Computed values

At the HSE06@PBE level, a sheet of CdPb5O6 (-0.5% uniaxial strain in its plane, at right angles to a shortest lattice vector) shows an ionization potential (IP) of 5.37 eV.
When Mg0.5Zn0.5O (alloy, P63mc) is measured, the band gap is 4.5 eV (film). According to SCAN, tetragonal ordered Mg<sub>0.5</sub>Zn<sub>0.5</sub>O [No. 115] (+2% isotropic strain within the (001) plane) has a calculated minimum direct band gap of 2.481 eV.